Computed values

Calculations on ZrLuCN [#160] with r2SCAN yield a bulk modulus K of 199 GPa.
Calculations on PdNi2Co2As [#63] with PBEsol (remark: the magnetic order is undecided) yield a maximum atomic magnetic moment μ_max of 1.72 μB, a net magnetization of 0.62 T, an unsigned degree of spin polarisation at EF of 54 % and a min(E_non-FM) − EFM of 1 meV per magnetic atom.
With r2SCAN, we obtain for Bi2O3 [Pnma] an average volume per atom of 18.4 Å3/atom. Experimentally, Bi2O3 (P-421c) has a volume of 16.88 Å³/atom (diffraction).
With r2SCAN, we obtain for MnYB2 [#62] (NM calculation) an E_f of -0.36 eV per atom.
Calculations on Ta3O4N [#158] with r2SCAN yield a ρ_calc of 10.86 g/cc, an energy above the lowest-energy combination of other phases of 113 meV/atom and a cohesion energy of 7.41 eV per atom.
Calculations on MgCuO2 [#141] with r²SCAN+U yield an E_f of -1.90 eV per atom.
Calculations on GaScMgO4 [#74] with r²SCAN+U yield an E_f of -3.02 eV per atom.
With r2SCAN, we obtain for the (001) surface of BaHgICl [P4/nmm] a γ_surf of 0.05 J/m².